Calculated properties

r2SCAN gives SrC2 (strontium dicarbide) in C2/c (at the lattice parameters of CaC2) (remark: without LO-TO splitting) a highest-frequency Γ mode without LO–TO splitting of 1965 cm⁻¹. Experimentally, unstrained SrC2 (I4/mmm) has a highest zone-centre phonon of 1850 cm⁻¹ (powder). PBEsol gives HfPtSi in F-43m (remark: without LO-TO splitting) a highest-frequency Γ mode without LO–TO splitting of 262 cm⁻¹.